{"formula": "orthorhombic BaF4Fe", "sg": "No. 36", "lab value": "volume = 15.33 Å³/atom (diffraction)", "xc": "PBE+U", "volume per atom [A^3/atom]": 16.0}
{"formula": "Si4GeSn3", "sg": "P2", "xc": "revTPSS", "volume per atom [A^3/atom]": 25.6}
{"formula": "hexagonal NiPt", "sg": "No. 187", "xc": "DFT-PBEsol", "volume per atom [A^3/atom]": 13.1}
{"formula": "wurtzite InP", "sg": "P63mc", "lab value": "InP (F-43m): volume = 25.41 Å³/atom (diffraction)", "xc": "PBE+D3(BJ)", "volume per atom [A^3/atom]": 25.7}